Computed values

* rhombohedral Ga₄InAs₃Sb₂ [R3m]: r2SCAN meta-GGA lowest ω_opt(Γ) (< 0 if imaginary) 36.43 cm-1
* tetragonal PtK₂Br₄ [P4/mmm]: r2SCAN meta-GGA volumetric mass density 4.141 g/cm³, average distance from each atom to its closest neighbor 2.725 Å, a-axis length 7.407 Å, c lattice constant 4.334 Å, mean radius of the first coordination shell around the bromine site 2.454 Å; vs observed: a = 7.35, c = 4.326 Å (cell quoted from ICSD 6063)
* A15 PtTi₃, -1% isotropic strain within the (111) plane: r2SCAN meta-GGA lowest ω_opt(Γ) (< 0 if imaginary) 115.9 cm-1
* tetragonal Pd₂LuGe₂ [I4/mmm]: OFR2 computed E_g 0.0 eV
* trigonal Mg₂Ba₂O₂SeTe [P3m1]: SevenNet-0 (machine-learned potential) (remark: without LO-TO splitting) highest Γ-point phonon frequency 589 cm-1
* hexagonal GaW₂C [P6₃/mmc]: DFT (PBEsol) bulk modulus B_0 225 GPa
* MgNiO2 [I41/amd], -1% biaxial strain in the (001) plane: DFT (PBEsol) (remark: not the ground state; without LO-TO splitting) highest Γ-point phonon frequency 514 cm-1
* hexagonal Ti₂S [P6₃/mmc], using the Zr₂S cell parameters: HSEsol computed E_g 0.0 eV; vs observed: unstrained Ti2S (Pnnm): band gap = 0 eV (metallic, no gap)
* RbLiCl2 [P4/nmm]: r2SCAN meta-GGA (remark: doubtful) reciprocal of the direction-averaged inverse hole effective mass 1.089 mₑ
* rhombohedral Ga₄PAs₂Sb [R3m]: DFT (PBEsol) (remark: without LO-TO splitting) highest Γ-point phonon frequency 352 cm-1
* rhombohedral PbSrNa₂Br₆ [R3]: DFT (PBEsol) static relative permittivity 9
* rhombohedral BiLaBa₂O₆ [R3̄]: DFT (PBEsol) volume 17 A^3/atom